Computed values

MgNiPd2 (space group P4/mmm) by r²SCAN -> volume 14 Å³/atom
inverse spinel ferroferric oxide by HSE -> volume 11 Å³/atom; vs measured: volume = 10.53 Å³/atom (10 K, diffraction)
InGa2AsSb2 (space group P3m1, trigonal) by HSE -> volume 29 Å³/atom
LuSF (space group Cmcm, orthorhombic) by r2SCAN-L -> volume 16 Å³/atom; vs measured: LuSF (R-3m): volume = 18.72 Å³/atom (diffraction)
ZrNbMo2Ge2 (space group P4mm, tetragonal) by HSE -> volume 17 Å³/atom
SrMg2InGe (space group I4mm, tetragonal) by r²SCAN -> volume 25 Å³/atom
beta-BaZrP2O8 by HSE -> volume 15 Å³/atom
Ti2AuB2 (space group Cmmm) by HSE -> volume 12 Å³/atom
CaPbSn2Te4 (space group P2/m, monoclinic) by GGA-PBEsol -> volume 32 Å³/atom
Li2AgPS4 (space group I-42m, tetragonal) by optB88-vdW -> volume 20 Å³/atom
Zr3N2 (space group R3m, rhombohedral) by GGA-PBEsol -> volume 14 Å³/atom
Ba2As (space group Fm-3m, cubic) by HSE -> volume 40 Å³/atom; vs measured: Ba2As (I4/mmm): volume = 38.07 Å³/atom (diffraction)
Ge5Si (space group P3m1), +0.8% uniaxial strain along [0001] by Tersoff (force field) -> volume 22 Å³/atom
Al4CoNi (space group P2/m, monoclinic) by HSE -> volume 13 Å³/atom
Ga2NAs (space group P3m1, trigonal) by PET-OMat-S+D3(BJ) (machine-learned potential) -> volume 17 Å³/atom
ScNaTe2 (space group R3m, rhombohedral) by PET-OMAD-S+D3(BJ) (machine-learned potential) -> volume 29 Å³/atom
YScS2 (space group Cm, monoclinic) by MACE-MPA-0 (machine-learned potential) -> volume 20 Å³/atom
YClBr2 (space group C2/m, monoclinic), ε_biax = +2.25% in the (001) plane by r2SCAN+D3(BJ) -> volume 35 Å³/atom
In4BP4As (space group I-4m2, tetragonal), at 1 GPa by HISS -> volume 22 Å³/atom
CaAl2La (space group Fm-3m, cubic) by LDA -> volume 25 Å³/atom
NbRuAs (space group F-43m, cubic) by GGA-PBEsol -> volume 17 Å³/atom
HfTi3C2 (space group Pm, monoclinic) by LDA -> volume 13 Å³/atom
Ag3SbO4 (space group P-43n) by HSE12 -> volume 16 Å³/atom
KSe8 (space group I4/mmm) by LDA -> volume 31 Å³/atom
fluorite-type CoSi2 (space group Fm-3m), +2% biaxial strain in the (110) plane by GFN1-xTB (tight binding) -> volume 14 Å³/atom; vs measured: unstrained CoSi2 (Fm-3m): volume = 12.87 Å³/atom (diffraction)
Ni5Li (space group P4/mmm, tetragonal) by HSEsol -> volume 11 Å³/atom
AgAuSn (space group I4mm, tetragonal) by SevenNet-0 (machine-learned potential) -> volume 21 Å³/atom
MgSb2F8 (space group C2/m, monoclinic) by vdW-DF2 -> volume 15 Å³/atom
baddeleyite-type NbNO (space group P21/c) by LDA -> volume 10 Å³/atom; vs measured: volume = 10.65 Å³/atom (diffraction)
Zr2TiAu (space group P4/mmm, tetragonal) by HSE -> volume 20 Å³/atom
W3MoSe2Te6 (space group P3m1, trigonal) by rVV10 -> volume 25 Å³/atom
Pb5Hg2S6Se (space group Imm2) by r²SCAN -> volume 33 Å³/atom